compound & space group & case & functional & result & measured \\
\hline
Cu$_2$CdPbTe$_4$ & No. 121 & - & WC & density of electronic states g(E) within roughly 0.2 eV on either side of the Fermi level 0.263 states/eV per atom & - \\
Zr$_3$In & No. 194 & - & WC & density of electronic states g(E) within roughly 0.2 eV on either side of the Fermi level 0.941 states/eV per atom & - \\
Heusler YCu2In & Fm-3m & - & LDA & density of electronic states g(E) within roughly 0.2 eV on either side of the Fermi level 0.330 states/eV per atom; Fermi-surface average of v$_F$ 6.694 10⁵ m/s & - \\
Y$_2$AsTe & No. 166 & with the lattice vectors of Sc$_2$AsTe & optB88-vdW & density of electronic states g(E) within roughly 0.2 eV on either side of the Fermi level 0.331 states/eV per atom; Fermi-surface average of v$_F$ 6.939 10⁵ m/s & - \\
Nb$_2$Pd & No. 69 & biaxial ε$_∥$ = +1%, (100) plane & OFR2 & density of electronic states g(E) within roughly 0.2 eV on either side of the Fermi level 0.727 states/eV per atom; Fermi-surface average of v$_F$ 5.053 10⁵ m/s; elastic strain energy 1.581 meV/atom; average of the two in-plane principal stresses (tension taken as positive) 1.683 GPa & - \\
Sc$_4$As$_3$S & No. 65 & biaxial ε$_∥$ = -1%, (001) plane & HISS & density of electronic states g(E) within roughly 0.2 eV on either side of the Fermi level 0.194 states/eV per atom; elastic strain energy 2.645 meV/atom; average of the two in-plane principal stresses (tension taken as positive) -2.199 GPa & - \\
NbRu2Mo3 & Amm2 & - & r²SCAN & density of electronic states g(E) within roughly 0.2 eV on either side of the Fermi level 0.768 states/eV per atom; direction-averaged Drude plasma frequency 4.580 eV; orientation-averaged ρλ product 10.09 10⁻¹⁶ Ω m² & - \\
InAl3N2As2 & P3m1 & on the lattice of GaAl3N2As2 & LDA & density of electronic states g(E) within roughly 0.2 eV on either side of the Fermi level 0.102 states/eV per atom & - \\
Ti$_2$WCu & No. 123 & with the lattice vectors of Ti$_2$WAl & WC & density of electronic states g(E) within roughly 0.2 eV on either side of the Fermi level 0.998 states/eV per atom; Fermi-surface average of v$_F$ 3.192 10⁵ m/s & - \\
Sr$_2$MnO$_3$ & No. 71 & [010] axis strained uniaxially by -1% & LDA & density of electronic states g(E) within roughly 0.2 eV on either side of the Fermi level 0.200 states/eV per atom; spin polarization around the Fermi energy -24.88 %; maximum local spin moment 3.022 Bohr magnetons & - \\
L10 NiFe & No. 123 & [100] axis strained uniaxially by -3% & r2SCAN+SOC & density of electronic states g(E) within roughly 0.2 eV on either side of the Fermi level 0.590 states/eV per atom; maximum local spin moment 2.887 Bohr magnetons; magnitude of the largest atomic orbital magnetic moment 0.045 Bohr magnetons & unstrained NiFe (alloy, Fm-3m): ordered moment 2.6 μB (for Fe, neutron diffuse scattering) \\
Au2Si & Cmc21 & - & sX-LDA & density of electronic states g(E) within roughly 0.2 eV on either side of the Fermi level 0.117 states/eV per atom & - \\
Nb$_2$Ta & No. 12 & - & r2SCAN+SOC & density of electronic states g(E) within roughly 0.2 eV on either side of the Fermi level 1.390 states/eV per atom; Fermi-surface average of v$_F$ 4.674 10⁵ m/s & - \\
Ta$_2$V$_2$WCr & No. 99 & - & PBEsol+SOC & density of electronic states g(E) within roughly 0.2 eV on either side of the Fermi level 1.127 states/eV per atom & - \\
SrPd5 & P6/mmm & - & WC+SOC & density of electronic states g(E) within roughly 0.2 eV on either side of the Fermi level 0.906 states/eV per atom & - \\
ZrNb$_3$N$_4$ & No. 139 & - & r2SCAN+SOC & density of electronic states g(E) within roughly 0.2 eV on either side of the Fermi level 0.455 states/eV per atom & - \\
TaNb$_2$Cr$_2$Mo & No. 65 & biaxially strained by +2.4% in the (010) plane, cell otherwise fixed & HSE & density of electronic states g(E) within roughly 0.2 eV on either side of the Fermi level 0.659 states/eV per atom; elastic strain energy 27.88 meV/atom; average of the two in-plane principal stresses (tension taken as positive) 11.27 GPa & - \\
Sr$_2$IrAuC & No. 123 & - & HSE & density of electronic states g(E) within roughly 0.2 eV on either side of the Fermi level 0.276 states/eV per atom & - \\
RbKSn$_2$Sb$_2$ & No. 99 & - & r2SCAN+D3(BJ) & density of electronic states g(E) within roughly 0.2 eV on either side of the Fermi level 0.429 states/eV per atom & - \\
PbGe$_2$ & No. 44 & - & vdW-DF3-opt1 & density of electronic states g(E) within roughly 0.2 eV on either side of the Fermi level 0.139 states/eV per atom & - \\
Mo$_2$N & No. 166 & at 4 GPa & GGA-PBEsol & density of electronic states g(E) within roughly 0.2 eV on either side of the Fermi level 0.556 states/eV per atom; Fermi-surface average of v$_F$ 4.200 10⁵ m/s & - \\
Nb2MnVPt4 & Cmmm & - & HISS & density of electronic states g(E) within roughly 0.2 eV on either side of the Fermi level 0.341 states/eV per atom; spin polarization around the Fermi energy -8.68 %; maximum local spin moment 4.294 Bohr magnetons & - \\
Ba$_2$Zn$_4$AlGaGe$_2$ & No. 38 & - & r2SCAN+rVV10 & density of electronic states g(E) within roughly 0.2 eV on either side of the Fermi level 0.345 states/eV per atom & - \\
SrLaCuGa & No. 216 & - & r²SCAN & density of electronic states g(E) within roughly 0.2 eV on either side of the Fermi level 0.676 states/eV per atom; Fermi-surface average of v$_F$ 4.503 10⁵ m/s; direction-averaged Drude plasma frequency 4.307 eV; orientation-averaged ρλ product 15.00 10⁻¹⁶ Ω m² & - \\
Ag$_5$Al & No. 123 & under uniaxial strain of +1.5% in the [100] direction, other dimensions fixed & LDA & density of electronic states g(E) within roughly 0.2 eV on either side of the Fermi level 0.282 states/eV per atom; elastic strain energy 1.746 meV/atom; σ (uniaxial, tension positive) 2.428 GPa & - \\
Ta$_3$RuN$_4$ & No. 164 & - & r2SCAN-L & density of electronic states g(E) within roughly 0.2 eV on either side of the Fermi level 0.579 states/eV per atom & - \\
Pt5AgSi & P4/mmm & - & r²SCAN & density of electronic states g(E) within roughly 0.2 eV on either side of the Fermi level 0.693 states/eV per atom & - \\
Ti & No. 70 & - & GGA-PBEsol & density of electronic states g(E) within roughly 0.2 eV on either side of the Fermi level 1.992 states/eV per atom; Fermi-surface average of v$_F$ 2.414 10⁵ m/s & - \\
WCuAl & No. 74 & with the lattice vectors of TaCuAl & HISS & density of electronic states g(E) within roughly 0.2 eV on either side of the Fermi level 0.209 states/eV per atom & - \\
SbGeSi$_6$ & No. 146 & - & HSE & density of electronic states g(E) within roughly 0.2 eV on either side of the Fermi level 0.271 states/eV per atom & - \\
Au$_2$Cu$_2$SnSb & No. 160 & - & LDA & density of electronic states g(E) within roughly 0.2 eV on either side of the Fermi level 0.342 states/eV per atom & - \\
NiLi$_7$ & No. 225 & with the lattice vectors of NiAg$_7$ & GGA-PBEsol & density of electronic states g(E) within roughly 0.2 eV on either side of the Fermi level 0.437 states/eV per atom; maximum local spin moment 0.000 Bohr magnetons & - \\